InGaP2 (P3m1), -2.25% uniaxial strain along [1-100] by DFT (PBEsol) => volume per atom 22 Å³ per atom
beta-tungsten carbide by DFT (LDA) (remark: doubtful) => mean Fermi velocity ⟨v_F⟩ 7.551 10⁵ m/s
YPdP (P63/mmc) by WC => average DOS within approximately ±0.2 eV of the Fermi level 0.375 states/eV per atom
A15 Ta3Ge (Pm-3n) by SevenNet-l3i5 (machine-learned potential) => volume per atom 17 Å³ per atom
Cu2GaAlO4 (I-4) by HSE12 => volume per atom 11 Å³ per atom
sodium indate (R3m) by mTASK => theoretical lowest direct band-gap energy E_dir 4.036 eV [expt.: NaInO2 (R-3m): band gap 3.85 eV (powder, diffuse reflectance)]
magnesium tantalate (P42/mnm), +0.8% uniaxial strain along [110] by hybrid DFT (HSE06) => volume per atom 11 Å³ per atom [expt.: unstrained MgTa2O6 (P42/mnm): volume 11.38 Å³/atom (diffraction)]
CsGeO6I (P312) by DFT (r2SCAN) => average electron effective mass 0.62 m_0